Calculated properties

According to HSE06 hybrid DFT, the (010) surface of PbCd3S4 (Cm) (10.5 Å film) has a calculated min. direct gap of 2.312 eV. At the r2SCAN+rVV10 level, the (100) surface of NaAlI4 (I-4) (7.1 Å film) shows a calculated min. direct gap of 4.671 eV. At the rev-vdW-DF2 level, BaAgSbSe3 (P21/m) shows a calculated min. direct gap of 0.782 eV. At the HSE06 hybrid DFT level, a (100)-oriented TlHF2 surface (I4/mcm, no. 140) (slab thickness = 14.6 Å) shows a calculated min. direct gap of 4.933 eV. According to AM05, a (110)-oriented Cd2OS surface (Cmc2_1, no. 36) (slab thickness = 7.0 Å) (remark: doubtful: the cells may differ in a second way, such as a distortion that only some of them made, so their differences needn't come from the stated change) has a calculated min. direct gap of 1.354 eV. According to DFT (PBEsol), TlInF3 (C2/m) has a calculated min. direct gap of 2.494 eV. According to DFT (PBEsol), ScBiO4 (P2/c) has a calculated min. direct gap of 1.114 eV. At the HSE06 hybrid DFT level, a (100)-oriented surface of thallium(I) hexafluoroantimonate (TlSbF6) (C2/m, no. 12) (slab thickness = 15.3 Å) shows a calculated min. direct gap of 5.578 eV. At the HSE06 hybrid DFT level, a (11-20)-oriented Pb3CdTe4 surface (R-3m, no. 166) (slab thickness = 4.5 Å) shows a calculated min. direct gap of 1.810 eV. At the DFT (PBEsol) level, ordered Sr0.5Ca0.5O (P4/mmm, no. 123) shows a calculated min. direct gap of 3.232 eV. According to HSE06 hybrid DFT, a (001)-oriented surface of potassium tetraiodoaurate(III) (KAuI4) (P2_1/c, no. 14) (slab thickness = 13.5 Å) has a calculated min. direct gap of 1.349 eV. According to HSE06 hybrid DFT, the (100) surface of ZrS2 (P21/m) (19.2 Å film) has a calculated min. direct gap of 2.009 eV. According to HISS+SOC, half-Heusler TiIrAs (F-43m) has a calculated min. direct gap of 1.665 eV and a directionally averaged hole effective mass (harmonic mean) of 0.370 m_0. At the HSE06 hybrid DFT level, a (010)-oriented Sr2PdO4 surface (Pbam, no. 55) (slab thickness = 9.8 Å) shows a calculated min. direct gap of 2.364 eV. According to HSE06+D3, phosphonium bromide (PH4Br) (P4/nmm, no. 129) has a calculated min. direct gap of 5.470 eV and a directionally averaged hole effective mass (harmonic mean) of 2.189 m_0. At the r2SCAN meta-GGA level, a film, in (100) orientation, of palladium(IV) fluoride (PdF4) (thickness ≈ 12 Å, Cl substituted for the outermost F) (remark: doubtful: the gap is so narrow that the bands may be crossed or inverted) shows a calculated min. direct gap of 0.083 eV. According to HSE06 hybrid DFT, a (010)-oriented ordered Cd0.5Zn0.5O surface (Pna2_1, no. 33) (slab thickness = 6.9 Å) has a calculated min. direct gap of 2.285 eV. At the HSE06 hybrid DFT level, a (100)-oriented ordered Rb0.5K0.5SbS2 surface (C2, no. 5) (slab thickness = 15.2 Å) shows a calculated min. direct gap of 2.488 eV. According to sX-LDA, a (11-20)-oriented surface of cadmium carbodiimide (CdCN2) (R-3m, no. 166) (slab thickness = 12.3 Å) has a calculated min. direct gap of 2.878 eV. Measurements on bulk Cd4HgTe5 (alloy, F-43m) find a band gap of 1.05 eV (300 K, optical transmission). At the HSE06 hybrid DFT level, the (100) surface of Cd4HgTe5 (I-4m2) (4.6 Å film) shows a calculated min. direct gap of 2.343 eV. According to DFT (PBEsol), Cs2BaI4 (C2/m, no. 12) has a calculated min. direct gap of 3.437 eV. According to HSEsol, an ultrathin sheet of MoSeTe (Pnnm, no. 58) (layer count 2) has a calculated min. direct gap of 1.609 eV. At the HSE06 hybrid DFT level, the (100) surface of InAl2Sb3 (C2) (20.0 Å film) shows a calculated min. direct gap of 1.283 eV. In the lab, bulk AgGaTe2 (chalcopyrite, I-42d) shows a band gap of 1.32 eV (300 K). According to PBEsol+D3, a (11-20)-oriented surface of silver gallium ditelluride (AgGaTe2) (R3m, no. 160) (slab thickness = 11.1 Å) has a calculated min. direct gap of 0.213 eV. According to HSE06 hybrid DFT, a (100)-oriented KPdH surface (Cmcm, no. 63) (slab thickness = 5.4 Å) has a calculated min. direct gap of 1.852 eV. According to HSE06 hybrid DFT, a (11-20)-oriented ordered CdS0.2Se0.2Te0.6 surface (R3m, no. 160) (slab thickness = 4.4 Å) has a calculated min. direct gap of 2.803 eV. According to HSE06 hybrid DFT, an ultrathin sheet of PdTeO3 (P2_1/m, no. 11) (layer count 1) has a calculated min. direct gap of 3.110 eV and a directionally averaged hole effective mass (harmonic mean) of 1.551 m_0. At the DFT (PBEsol) level, a film, in (110) orientation, of ordered GaP0.5As0.5 (approximately 10 Å thick) shows a calculated min. direct gap of 0.588 eV. At the TASK level, an ultrathin sheet of Nb3SBr7 (P3m1, no. 156) (layer count 1) shows a calculated min. direct gap of 1.238 eV. According to DFT (PBEsol), a (010)-oriented CaLa2ZrO6 surface (P2_1/c, no. 14) (slab thickness = 12.0 Å) has a calculated min. direct gap of 3.521 eV. In the lab, bulk TiO2 (brookite, Pbca) shows a band gap of 3.23 eV. At the HSE06 hybrid DFT level, a (010)-oriented brookite titanium(IV) oxide surface (slab thickness = 13.8 Å) shows a calculated min. direct gap of 3.839 eV. According to WC, the (110) surface of SrHN (I4mm) (10.6 Å film) has a calculated min. direct gap of 1.151 eV.